- BaSc2SnO6 (space group P4/mmm): PBEsol volume per atom 13.5 Å³ per atom
- Ti (space group P6/mmm, hexagonal), under 12 GPa: PBE lattice parameter along the a axis 4.429 Å, c-axis lattice parameter 2.749 Å, ρ$_{calc}$ 5.105 g/cc, mean NN distance 2.621 Å, shortest Ti nearest-neighbour distance 2.557 Å, first-shell Ti bond distance (max.) 2.903 Å [experiment: Ti (hcp, P63/mmc) at ambient pressure: density = 4.507 g/cm³ (293 K); Ti (ω, hexagonal, P6/mmm) at ambient pressure: a = 4.625, c = 2.813 Å (298 K)]
- SnSi$_2$C$_3$ (space group P3m1, trigonal): PBE stiffness matrix element C13 44.56 GPa, stiffness matrix element C33 408.9 GPa, stiffness matrix element C44 91.44 GPa
- TaAlO$_4$ (space group Cmc2$_1$, orthorhombic): PBEsol volume per atom 11.9 Å³ per atom [experiment: TaAlO4 (C2/m): volume = 11.73 Å³/atom (diffraction)]
- ordered AlP$_{0.5}$Sb$_{0.5}$ (space group P4/mmm, tetragonal), under 1.5 GPa: PBEsol lattice parameter along the a axis 3.813 Å, c-axis lattice parameter 5.352 Å, ρ$_{calc}$ 4.412 g/cc, mean NN distance 2.676 Å, shortest Al nearest-neighbour distance 2.676 Å, first-shell Al bond distance (max.) 2.696 Å
- Ga$_5$AlSe$_6$, free-standing 2D crystal, in-plane strain: +0.75%, biaxial: PBEsol calculated lowest direct bandgap 1.812 eV
- antiperovskite Sc3InN (space group Pm-3m), -0.5% biaxial strain in the (001) plane: PBE volume per atom 17.7 Å³ per atom [experiment: unstrained Sc3InN (Pm-3m): volume = 17.60 Å³/atom (diffraction)]
- marcasite-type FeP$_2$, (001) plane strained biaxially by +1.5%: LDA (remark: doubtful: the gap is so narrow that the bands may be inverted) harmonic mean of the directional hole effective masses 3.453 m_0
- Zn2SnGeO6 (space group R3): PBE volume per atom 10.8 Å³ per atom
- NiPd$_2$CoFe$_4$ (space group R3m, rhombohedral): EAM (force field) stiffness matrix element C44 44.32 GPa
- Ni8GeSi7 (space group Pm): SevenNet-0 (machine-learned potential) arithmetic mean of the Voigt and Reuss shear moduli 37.01 GPa, VRH-averaged elastic modulus E 103.2 GPa
- ordered PbS$_{0.5}$Te$_{0.5}$ (space group Pmmn, orthorhombic): PBEsol (remark: doubtful: the gap is so narrow that the bands may be inverted) harmonic mean of the directional hole effective masses 0.115 m_0
- WPb$_3$O$_5$BrCl (space group Cmcm, orthorhombic), (010) plane strained biaxially by -1%: r2SCAN first-shell Br bond distance (max.) 3.130 Å, (010) out-of-plane strain 1.411 %
- GaSc$_2$Y$_2$N$_5$ (space group R3m, rhombohedral), (0001) plane strained biaxially by -1%: PBEsol volume per atom 11.9 Å³ per atom
- ordered PbTe$_{0.5}$Se$_{0.25}$S$_{0.25}$ (space group Cm, monoclinic): PBEsol mean radius of the first coordination shell around the lead site 3.494 Å
- NiCo$_3$ (space group P6$_3$/mmc, hexagonal): EAM (force field) volume per atom 11.4 Å³ per atom
- Fe$_7$O$_8$ (space group R$\bar{3}$m, rhombohedral): r2SCAN density of states N(E) averaged over approximately E$_F$ ± 0.4 eV 0.606 states/eV per atom, DOS spin polarization near E$_F$ -27.07 %, highest spin magnetic moment among all atomic sites 3.886 Bohr magnetons
- LaAg$_4$Ba (space group F$\bar{4}$3m, cubic), constrained to the BaMg$_4$La lattice: PBEsol density of states N(E) averaged over approximately E$_F$ ± 0.2 eV 0.894 states/eV per atom
- HgV2P4O14 (space group P-1): AM05 (remark: doubtful) volume per atom 12.1 Å³ per atom [experiment: volume = 12.29 Å³/atom (diffraction)]
- BaMgF2Cl2 (space group R-3m): PET-MAD-S 1.6 (machine-learned potential) volume per atom 22.3 Å³ per atom
- Zn3P2O8 (space group C2/c): HSE06@PBE calculated band gap E$_g$ 5.31 eV
- ordered Ge$_{0.9}$Si$_{0.1}$ (space group I$\bar{4}$m2, tetragonal), strained +1.2% in shear between [001] and [100]: Tersoff (force field) strain-induced change in total energy 0.676 meV/atom, shear stress component 0.808 GPa
- Ni$_3$PdGe$_2$Si$_2$ (space group Pm, monoclinic), (001) plane strained biaxially by -1%: PBE density of states N(E) averaged over approximately E$_F$ ± 0.2 eV 0.343 states/eV per atom, strain-induced change in total energy 1.822 meV/atom, half-trace of the in-plane stress tensor (compression negative) -2.035 GPa
- ordered Sn$_{0.5}$Ge$_{0.5}$OSe (space group Cmmm, orthorhombic): PBE ΔE$_f$ -0.60 eV/atom
- CuCo (space group Fd$\bar{3}$m, cubic): MEAM (force field) isotropic aggregate V$_S$ 2.781 km s⁻¹, elastic-constant Debye temperature T$_D$ 410.9 K
- SnZrSr$_2$O$_6$ (space group P4/mmm, tetragonal): LDA ρ$_{calc}$ 5.950 g/cc, mean NN distance 2.193 Å, lattice parameter along the a axis 5.734 Å, c-axis lattice parameter 4.084 Å, mean bond length between the Sr site and its 12 nearest neighbours 2.874 Å
- Al$_2$B$_2$N$_3$Sb (space group P$\bar{6}$m2, hexagonal): optB88-vdW ΔE$_f$ 1.91 eV/atom
- Na6VWO8 (space group P2): PBEsol ρ$_{calc}$ 4.484 g/cc, mean NN distance 2.031 Å, lattice parameter along the a axis 5.347 Å, b 6.444 Å, c-axis lattice parameter 5.715 Å, β (conventional cell) 109.7 deg
- CrNiTe2 (space group P-3m1): r2SCAN (remark: doubtful) net spin moment 0.59 μ_B/atom
- MgSnO2 (space group P21/m): PBEsol shortest Mg nearest-neighbour distance 1.994 Å, first-shell Mg bond distance (max.) 2.020 Å
- ordered HfGe$_{0.5}$Si$_{0.5}$O$_4$ (space group I$\bar{4}$, tetragonal): SevenNet-0 (machine-learned potential) volume per atom 10.2 Å³ per atom
- CdSiO$_3$ (space group Cm, monoclinic): LDA calculated lowest direct bandgap 0.810 eV [experiment: CdSiO3 (P21/c): band gap = 5.1 eV (powder, 10 K, synchrotron UV-VUV luminescence excitation edge)]